Calculated properties

NiPtTe2 (space group R3m, rhombohedral), +1% biaxial strain in the (0001) plane
functional: rev-vdW-DF2
lattice constant a: 3.917 Å
lattice constant c: 19.47 Å

B2PN (space group P-4m2, tetragonal)
functional: r2SCAN
lattice constant a: 2.902 Å
lattice constant c: 4.136 Å

α-PbF2, In incorporated on the Pb sublattice, 1/8 substitution
functional: PBEsol
lattice constant a: 6.403 Å
lattice constant b: 3.826 Å
lattice constant c: 7.612 Å
mean distance from the doped site to its 7 nearest neighbours: 2.414 Å
change in volume per atom: -1.065 %

wurtzite AlP
functional: PBE
lattice constant a: 3.886 Å
lattice constant c: 6.380 Å
density: 2.307 g/cm³
mean distance to the nearest neighbour: 2.381 Å
shortest distance between two atoms: 2.381 Å
expt.: AlP (cubic, F-43m): density 2.4 g/cm³ (300 K)

BiReO4 (space group Cmcm, orthorhombic)
functional: LDA
lattice constant a: 3.831 Å
lattice constant b: 14.96 Å
lattice constant c: 5.468 Å
expt.: a = 3.839, b = 14.914, c = 5.534 Å (diffraction, on the paper's own axes)

Fe (space group Fm-3m, cubic)
functional: PBEsol
remark: doubtful
lattice constant a: 3.403 Å
density: 9.416 g/cm³
mean distance to the nearest neighbour: 2.406 Å
mean distance from Fe to its 12 nearest neighbours: 2.406 Å
expt.: Fe (Fm-3m): a = 3.577 Å (nanostructure); Fe (α, bcc, Im-3m): density 7.87 g/cm³ (298 K)

SnSi5 (space group P-3m1, trigonal), Al incorporated on the Si sublattice (site 4 of 5), 1/30 substitution
functional: PBEsol
lattice constant a: 3.936 Å
lattice constant c: 19.85 Å
mean distance from the doped site to its 4 nearest neighbours: 2.528 Å
change in volume per atom: 0.304 %

TaAu3S2Te2 (space group Cmm2, orthorhombic), Bi incorporated on the Te sublattice, -0.8% biaxial strain in the (010) plane (indexed on the ordered cell), 12.5% Bi doping
functional: LDA
lattice constant a: 8.106 Å
lattice constant b: 8.735 Å
lattice constant c: 5.881 Å
mean distance from the doped site to its 4 nearest neighbours: 2.779 Å
change in volume per atom: -0.162 %

NiCoO2 (space group R-3m, rhombohedral)
functional: PBE
lattice constant a: 2.912 Å
lattice constant c: 15.14 Å

YF3 (space group Pnma, orthorhombic), Ti incorporated on the Y sublattice, 25% Ti doping
functional: PBE
lattice constant a: 6.016 Å
lattice constant b: 6.815 Å
lattice constant c: 4.780 Å
mean distance from the doped site to its 8 nearest neighbours: 2.149 Å
change in volume per atom: -5.168 %

rhombohedral perovskite CsGeI3
functional: r2SCAN
lattice constant a: 8.444 Å
lattice constant c: 10.83 Å
density: 4.368 g/cm³
mean distance to the nearest neighbour: 3.046 Å
mean distance from Cs to its 12 nearest neighbours: 4.290 Å
expt.: a = 8.358, c = 10.61 Å (293 K, diffraction)

C40 NbSi2
functional: PBEsol
lattice constant a: 4.771 Å
lattice constant c: 6.572 Å
density: 5.731 g/cm³
mean distance to the nearest neighbour: 2.573 Å
shortest distance between two atoms: 2.558 Å
expt.: a = 4.797, c = 6.592 Å (CrSi2 type), density 5.7 g/cm³ (hexagonal, 298 K)

TaTeF2 (space group P4/mmm, tetragonal), Br incorporated on the Te sublattice, 1/8 substitution
functional: PBEsol
lattice constant a: 4.055 Å
lattice constant c: 5.301 Å
mean distance from the doped site to its 2 nearest neighbours: 2.684 Å
change in volume per atom: -0.490 %

NiSiAs (space group F-43m)
functional: LDA
lattice constant a: 5.580 Å
density: 6.181 g/cm³
mean distance to the nearest neighbour: 2.416 Å
shortest distance between two atoms: 2.416 Å

AlGaAsSb (space group Pmm2, orthorhombic)
functional: r2SCAN
lattice constant a: 4.183 Å
lattice constant b: 4.187 Å
lattice constant c: 5.924 Å

LaOI (space group P4/nmm, tetragonal)
functional: PBE+D3(BJ)
lattice constant a: 4.138 Å
lattice constant c: 8.985 Å
density: 6.082 g/cm³
mean distance to the nearest neighbour: 2.747 Å
mean distance from La to its 4 nearest neighbours: 2.388 Å
expt.: a = 4.144, c = 9.126 Å (diffraction)

VTi2HfO8 (space group Pm, monoclinic)
functional: r2SCAN
lattice constant a: 4.616 Å
lattice constant b: 3.043 Å
lattice constant c: 9.239 Å

zinc-blende CdTe (space group F-43m)
functional: PBE
lattice constant a: 6.618 Å
density: 5.499 g/cm³
mean distance to the nearest neighbour: 2.866 Å
shortest distance between two atoms: 2.866 Å
expt.: a = 6.486 Å (300 K), density 5.85 g/cm³ (polycrystal, hot-pressed)

cubic ZrBaO3
functional: PBEsol
lattice constant a: 4.182 Å
expt.: a = 4.191 Å (cubic)

HfWS4 (space group P-6m2, hexagonal)
functional: r2SCAN+D3(BJ)
lattice constant a: 3.337 Å
lattice constant c: 12.33 Å

AuNb3 (space group Pm-3n, cubic)
functional: PBE
lattice constant a: 5.231 Å
expt.: a = 5.2 Å (experimental value quoted from earlier compilations)

SnS2, Cl substituting for S in a sheet, 1 in 24
functional: PBE
lattice constant a: 3.706 Å
height between the outermost atoms: 3.097 Å
mean distance from the doped site to its 3 nearest neighbours: 2.801 Å
change in area per atom: 0.642 %

Al4NPAs2 (space group Cm), Sb substituting for P, 1 in 4
functional: r2SCAN
lattice constant a: 13.90 Å
lattice constant b: 3.795 Å
lattice constant c: 6.504 Å
mean distance from the doped site to its 4 nearest neighbours: 2.564 Å
change in volume per atom: 2.478 %

FeNi (space group R-3m, rhombohedral)
functional: PBEsol
lattice constant a: 2.476 Å
lattice constant c: 12.20 Å